{"formula": "Tc₂ZnSi₂", "sg": "I4/mmm, no. 139", "xc": "r²SCAN", "mean atomic volume [Å³ per atom]": 13.3}
{"formula": "BaRhSi₃", "sg": "I4mm, no. 107", "xc": "r²SCAN", "net magnetization [μ_B/atom]": 0.00}
{"formula": "Pm₂Pt₄P₃", "sg": "I4̄m2, no. 119", "xc": "r²SCAN", "average screening-induced shift of the platinum 4f7/2 level [eV]": 0.75}
{"formula": "SrGa₂P₂", "sg": "R3̄m, no. 166", "xc": "GGA-PBE", "formation energy from the elements [eV per atom]": -0.68}
{"formula": "NiBe₄Ge", "sg": "F4̄3m, no. 216", "xc": "r²SCAN", "ρ_ph(300 K) along the best-conducting direction (r2SCAN) [micro-ohm cm]": 34.48, "maximum-to-minimum directional resistivity ratio from the r²SCAN functional": 1, "ρ_ph(77 K) from Ziman's formula with r2SCAN [micro-ohm cm]": 4.02, "relative temperature coefficient of the electron-phonon resistivity, d(ln ρ)/dT, at 300 K [% per K]": 0.41, "τ_Drude (300 K, r2SCAN) [fs]": 5.5, "plasma energy ħω_p (r2SCAN) [eV]": 5.09}
{"formula": "BaTeO3", "sg": "P-1", "xc": "HSE", "electronic band gap at the HSE06 level [eV]": 3.79, "expt.": "BaTeO3 (P21/m): band gap 3.7 eV (powder, diffuse reflectance)"}
{"formula": "CaHgOBr₂", "sg": "C2/m, no. 12", "xc": "r²SCAN", "formation energy from the elements [eV per atom]": -1.62}
{"formula": "Ti₂GaN", "sg": "P6₃/mmc, no. 194", "xc": "r²SCAN+rVV10", "flat-surface solar absorptance [%]": 45, "negative of the ratio of the real to the imaginary part of the permittivity at 1064 nm": 0.00, "power reflection coefficient at 1064 nm [%]": 58, "T_vis (daylight, 10 nm thick film) [%]": 19, "reflectance difference between polarizations at 1064 nm [points]": 3, "ratio of the two largest principal plasma energies (smaller/larger)": 1}
{"formula": "Ba₂ZrTiO₆", "sg": "P4mm, no. 99", "xc": "r²SCAN", "density ρ [g/cm^3]": 6.07, "decomposition energy (negative if stable) [meV/atom]": 0, "E_coh per atom [eV per atom]": 6.65}
{"formula": "Sc₂Ni₄Pd₂B", "sg": "P4/mmm, no. 123", "xc": "r²SCAN", "formation energy from the elements [eV per atom]": -0.59}
{"formula": "Y2AlSi3", "sg": "P6/mmm", "xc": "anisotropic Eliashberg theory in r²SCAN", "T_c (anisotropic Eliashberg, r2SCAN) [K]": 4.7}
{"formula": "GaAlTe₃", "sg": "Cc, no. 9", "xc": "HSE", "calculated electronic band gap [eV]": 1.78}
{"formula": "KBaCu2P2", "sg": "P-3m1", "xc": "r²SCAN+rVV10, for the best-conducting or the mean polarisation", "photon energy for an interband contribution of 1 to the imaginary permittivity (light polarized along the best-conducting direction or polarization-averaged) [eV]": 0.47, "lowest plasmon energy for the most conductive or the average polarisation [eV]": 11.98}
{"formula": "Ca₃BiBr₃", "sg": "Pm3̄m, no. 221", "xc": "r²SCAN+rVV10", "density ρ [g/cm^3]": 4.14, "decomposition energy (negative if stable) [meV/atom]": 19, "E_coh per atom [eV per atom]": 3.81}
{"formula": "Ba₂YAgO₅", "sg": "P4/mmm, no. 123", "xc": "G0W0 with the Bethe-Salpeter equation (from r²SCAN)", "lowest direct exciton energy (G0W0+BSE) [eV]": 2.80, "calculated excitonic binding energy entering the optical bandgap [eV]": 0.30}
{"formula": "ScNb₃WSe₈", "sg": "P6₃/mmc, no. 194", "xc": "r²SCAN", "density ρ [g/cm^3]": 6.73, "decomposition energy (negative if stable) [meV/atom]": 20, "E_coh per atom [eV per atom]": 5.08}
{"formula": "CsCl₃", "sg": "Pnma, no. 62", "xc": "r²SCAN+rVV10", "mean atomic volume [Å³ per atom]": 32.6}
{"formula": "ScBr₃(ClO₂)₂", "sg": "C2, no. 5", "xc": "r²SCAN", "formation energy from the elements [eV per atom]": -0.73}
{"formula": "ZrTaN₂", "sg": "P6₃/mmc, no. 194", "case": "element: Zr", "xc": "r²SCAN", "average screening-induced shift of the zirconium 3d5/2 level [eV]": -0.09}
{"formula": "hexagonal YGaO₃", "sg": "P6₃cm, no. 185", "xc": "r²SCAN", "electronic dielectric permittivity ε_el (r2SCAN meta-GGA)": 3.90}
{"formula": "La₂Ni₂I", "sg": "Ama2, no. 40", "xc": "r²SCAN", "ρ_ph(300 K) along the best-conducting direction (r2SCAN) [micro-ohm cm]": 95.64, "maximum-to-minimum directional resistivity ratio from the r²SCAN functional": 11.33, "ρ_ph(77 K) from Ziman's formula with r2SCAN [micro-ohm cm]": 30.21, "temperature coefficient of the phonon-limited resistivity at 300 K in r2SCAN [% per K]": 0.348, "τ_Drude (300 K, r2SCAN) [fs]": 10.2, "plasma energy ħω_p (r2SCAN) [eV]": 1.78}
{"formula": "ThAlSi₂", "sg": "P3̄m1, no. 164", "xc": "GGA-PBEsol", "relative temperature coefficient of the electron-phonon resistivity, d(ln ρ)/dT, at 300 K [% per K]": 0.39}
{"formula": "Li₂CaTeI₂", "sg": "I4/mmm, no. 139", "xc": "r²SCAN+rVV10", "density ρ [g/cm^3]": 4.14, "decomposition energy (negative if stable) [meV/atom]": 29, "E_coh per atom [eV per atom]": 3.33}
{"formula": "half-Heusler YNiBi", "xc": "r²SCAN+rVV10", "mean atomic volume [Å³ per atom]": 22.1}